Hg7S2Te5 (space group R3m), at 2 GPa
functional: r²SCAN
lattice constant a: 4.463 Å
lattice constant c: 76.58 Å
density: 7.942 g/cm³
mean distance to the nearest neighbour: 2.692 Å
shortest distance from S to its first shell of neighbours: 2.534 Å
longest distance from S to its first shell of neighbours: 2.654 Å

intermetallic TaCu6Al5 (space group Cmmm)
functional: r²SCAN
remark: doubtful: the k-mesh, or the interpolation on it, may be too coarse
lattice constant a: 4.073 Å
lattice constant b: 12.52 Å
lattice constant c: 6.295 Å

intermetallic Hf3Co2Cu2 (space group I4/mmm), external pressure of 3 GPa
functional: r²SCAN
lattice constant a: 3.179 Å
lattice constant c: 21.03 Å
density: 12.19 g/cm³
mean distance to the nearest neighbour: 2.632 Å
mean distance from the Hf site to its 14 nearest neighbours: 2.943 Å

lead mercury telluride (Pb3HgTe4) (space group P4/mmm), external pressure of 6 GPa
functional: r²SCAN
lattice constant a: 4.384 Å
lattice constant c: 12.44 Å
density: 9.257 g/cm³
mean distance to the nearest neighbour: 3.073 Å
shortest distance from Hg to its first shell of neighbours: 3.054 Å
longest distance from Hg to its first shell of neighbours: 3.100 Å

Pb2Zn2S3Te (space group Amm2), external pressure of 1 GPa
functional: HSE
lattice constant a: 4.093 Å
lattice constant b: 9.113 Å
lattice constant c: 11.75 Å
density: 5.825 g/cm³
mean distance to the nearest neighbour: 2.536 Å
shortest distance from Pb to its first shell of neighbours: 2.796 Å

intermetallic Co5PdAl6 (space group Cmmm)
functional: GGA-PBEsol
lattice constant a: 4.040 Å
lattice constant b: 12.12 Å
lattice constant c: 5.764 Å
density: 6.623 g/cm³
mean distance to the nearest neighbour: 2.443 Å
shortest distance from Al to its first shell of neighbours: 2.426 Å

intermetallic Au8AgSn2 (space group C2/m), uniaxially strained by -1% along [100]
functional: GGA-PBEsol
lattice constant a: 15.12 Å
lattice constant b: 4.166 Å
lattice constant c: 6.581 Å
density: 15.91 g/cm³
mean distance to the nearest neighbour: 2.873 Å
shortest distance from Ag to its first shell of neighbours: 2.880 Å

C7H10O5 (space group P1), external pressure of 4 GPa
functional: r²SCAN+D3(BJ)
lattice constant a: 4.743 Å
lattice constant b: 5.233 Å
lattice constant c: 6.614 Å
density: 1.876 g/cm³
mean distance to the nearest neighbour: 1.114 Å
shortest distance from C to its first shell of neighbours: 1.082 Å

InAl5As3P3 (space group P3m1), external pressure of 3 GPa
functional: HSE
lattice constant a: 3.939 Å
lattice constant c: 19.36 Å
density: 3.622 g/cm³
mean distance to the nearest neighbour: 2.385 Å
shortest distance from P to its first shell of neighbours: 2.344 Å
longest distance from P to its first shell of neighbours: 2.388 Å

Ga4NP2As (space group P3m1), ordered, space group P3m1, 20% unlike pairs
functional: r²SCAN
lattice constant a: 3.735 Å
lattice constant c: 12.30 Å
density: 4.803 g/cm³
mean distance to the nearest neighbour: 2.218 Å

Sn2SeSO10 (space group C2)
functional: HSE
lattice constant a: 7.041 Å
lattice constant b: 8.561 Å
lattice constant c: 7.149 Å
density: 4.333 g/cm³
mean distance to the nearest neighbour: 1.655 Å
β of the conventional cell: 115.3 °

tantalum boride (Ta2B) (space group I4/mcm), biaxially strained by +3% in the (001) plane
functional: r²SCAN
lattice constant a: 5.964 Å
lattice constant c: 4.780 Å
density: 14.56 g/cm³
mean distance to the nearest neighbour: 2.479 Å
shortest distance from B to its first shell of neighbours: 2.390 Å
longest distance from B to its first shell of neighbours: 2.524 Å
experiment: unstrained Ta2B (CuAl2 type, I4/mcm): a = 5.785 Å; unstrained Ta2B (I4/mcm): density 15.24 g/cm³ (X-ray density)

Nb5B6 (space group Cmmm)
functional: r²SCAN
lattice constant a: 3.154 Å
lattice constant b: 22.79 Å
lattice constant c: 3.304 Å
density: 7.402 g/cm³
mean distance to the nearest neighbour: 2.098 Å
shortest distance from B to its first shell of neighbours: 1.806 Å

hafnium nitride (Hf3N4) (space group C2/m)
functional: r²SCAN
lattice constant a: 10.54 Å
lattice constant b: 3.192 Å
lattice constant c: 5.615 Å
density: 10.79 g/cm³
mean distance to the nearest neighbour: 2.143 Å
β of the conventional cell: 105.5 °
experiment: Hf3N4 (cubic (c-Hf3N4), I-43d): density 13.06 g/cm³

intermetallic Ir5CuAl4 (space group P4/mmm)
functional: GGA-PBEsol
lattice constant a: 2.983 Å
lattice constant c: 14.89 Å
density: 14.20 g/cm³
mean distance to the nearest neighbour: 2.554 Å

tantalum palladium sulfide (Ta2PdS6) (space group C2/m), biaxially strained by +2% in the (100) plane
functional: r²SCAN+D3(BJ)
lattice constant a: 11.88 Å
lattice constant b: 3.342 Å
lattice constant c: 10.16 Å
density: 6.111 g/cm³
mean distance to the nearest neighbour: 2.404 Å
shortest distance from S to its first shell of neighbours: 2.330 Å
experiment: Ta2PdS6 (C2/m): a = 11.787, b = 3.272, c = 9.971 Å (diffraction, on the paper's own axes)

XeC2O4F2 (space group C2/m), -4.5% biaxial strain in the (100) plane
functional: rVV10
lattice constant a: 6.615 Å
lattice constant b: 9.586 Å
lattice constant c: 4.599 Å
density: 2.939 g/cm³
mean distance to the nearest neighbour: 1.467 Å
shortest distance from Xe to its first shell of neighbours: 2.056 Å

silver manganese fluoride (Ag2MnF6) (space group C2/m)
functional: GGA-PBEsol
lattice constant a: 5.453 Å
lattice constant b: 9.185 Å
lattice constant c: 4.846 Å
density: 5.265 g/cm³
mean distance to the nearest neighbour: 1.946 Å
β of the conventional cell: 91.57 °

In4Ga2P5As (space group P3m1), +3% uniaxial strain along [1-100]
functional: HSE
lattice constant a: 4.174 Å
lattice constant c: 20.00 Å
density: 4.655 g/cm³
mean distance to the nearest neighbour: 2.482 Å
shortest distance from Ga to its first shell of neighbours: 2.366 Å
longest distance from Ga to its first shell of neighbours: 2.520 Å

IrCo6Ni5 (space group Cmmm), +3% uniaxial strain along [001]
functional: r²SCAN
lattice constant a: 3.584 Å
lattice constant b: 10.03 Å
lattice constant c: 7.451 Å
density: 10.40 g/cm³
mean distance to the nearest neighbour: 2.437 Å
shortest distance from Ir to its first shell of neighbours: 2.487 Å

In3Al2Sb2As3 (space group Imm2)
functional: r²SCAN
lattice constant a: 4.319 Å
lattice constant b: 4.337 Å
lattice constant c: 30.55 Å
density: 5.030 g/cm³
mean distance to the nearest neighbour: 2.624 Å
shortest distance from As to its first shell of neighbours: 2.511 Å

rubidium vanadium bromide (RbVBr3) (space group P6_3/mmc)
functional: r²SCAN
lattice constant a: 7.454 Å
lattice constant c: 6.451 Å
density: 4.024 g/cm³
mean distance to the nearest neighbour: 2.861 Å
shortest distance from V to its first shell of neighbours: 2.644 Å
longest distance from V to its first shell of neighbours: 2.644 Å
experiment: a = 7.408, c = 6.28 Å (diffraction)

Ge3Si4C3 (space group Cm), biaxially strained by +1.5% in the (100) plane
functional: r²SCAN
lattice constant a: 18.23 Å
lattice constant b: 3.401 Å
lattice constant c: 4.878 Å
density: 4.173 g/cm³
mean distance to the nearest neighbour: 2.021 Å
shortest distance from C to its first shell of neighbours: 1.898 Å

zinc bismuth oxide (ZnBi2O6) (space group C2)
functional: r²SCAN
lattice constant a: 10.84 Å
lattice constant b: 4.048 Å
lattice constant c: 5.832 Å
density: 8.222 g/cm³
mean distance to the nearest neighbour: 2.002 Å
β of the conventional cell: 113.9 °

BaSrMg2In6 (space group C222), -1.5% biaxial strain in the (001) plane
functional: r²SCAN
lattice constant a: 6.637 Å
lattice constant b: 12.46 Å
lattice constant c: 6.808 Å
density: 5.676 g/cm³
mean distance to the nearest neighbour: 3.015 Å
shortest distance from Ba to its first shell of neighbours: 3.604 Å

Ti5Mo3C2N2 (space group C2)
functional: r²SCAN
lattice constant a: 5.891 Å
lattice constant b: 8.688 Å
lattice constant c: 5.953 Å
density: 6.314 g/cm³
mean distance to the nearest neighbour: 2.059 Å
β of the conventional cell: 90.83 °

intermetallic Ti8Co7Ir (space group I4/mmm), external pressure of 8 GPa
functional: r²SCAN
lattice constant a: 8.380 Å
lattice constant c: 5.928 Å
density: 7.879 g/cm³
mean distance to the nearest neighbour: 2.543 Å
shortest distance from Ti to its first shell of neighbours: 2.531 Å
longest distance from Ti to its first shell of neighbours: 3.012 Å

3R-WS2 (space group R3m)
functional: HSE06+D3
lattice constant a: 3.144 Å
lattice constant c: 18.93 Å
density: 7.622 g/cm³
mean distance to the nearest neighbour: 2.391 Å
shortest distance from W to its first shell of neighbours: 2.391 Å
longest distance from W to its first shell of neighbours: 2.391 Å
experiment: a = 3.162, c = 18.5 Å (rhombohedral), density 7.73 g/cm³ (3R)

Mn3Co2 (space group C2/c)
functional: r²SCAN
lattice constant a: 8.156 Å
lattice constant b: 4.264 Å
lattice constant c: 6.266 Å
density: 9.252 g/cm³
mean distance to the nearest neighbour: 2.375 Å
β of the conventional cell: 111.4 °

lutetium molybdenum oxide (LuMoO4) (space group C2/c)
functional: r²SCAN
lattice constant a: 6.897 Å
lattice constant b: 10.86 Å
lattice constant c: 5.034 Å
density: 7.862 g/cm³
mean distance to the nearest neighbour: 1.935 Å
β of the conventional cell: 131.4 °

arsenopyrite-type RhSb2, uniaxially strained by -1.2% along [100]
functional: r²SCAN
lattice constant a: 6.577 Å
lattice constant b: 6.617 Å
lattice constant c: 6.730 Å
density: 8.707 g/cm³
mean distance to the nearest neighbour: 2.624 Å
shortest distance from Sb to its first shell of neighbours: 2.601 Å
experiment: RhSb2 (P21/c): a = 6.616, b = 6.56, c = 6.686 Å (powder, on the paper's own axes); unstrained RhSb2 (P21/c): density 9 g/cm³ (X-ray)

Nb2BiS6 (space group C2/m), -1% biaxial strain in the (001) plane
functional: r²SCAN
lattice constant a: 11.49 Å
lattice constant b: 4.778 Å
lattice constant c: 8.432 Å
density: 4.647 g/cm³
mean distance to the nearest neighbour: 2.450 Å
shortest distance from Nb to its first shell of neighbours: 2.394 Å